zinc selenide (ZnSe), (110)-plane biaxial strain: +1% | Stillinger-Weber (force field) | volume 23.0 Å³ per atom; vs measured: unstrained ZnSe (F-43m): volume 22.55 Å³/atom (diffraction)
L10 PdAu | rVV10 | volume 17.1 Å³ per atom
copper silver oxide (CuAgO) (Cmme, orthorhombic) | PBEsol | volume 14.6 Å³ per atom
rubidium scandium sulfide (RbScS₂) (R3̄m, rhombohedral) | PBEsol | volume 23.5 Å³ per atom; vs measured: volume 23.98 Å³/atom (293 K, diffraction)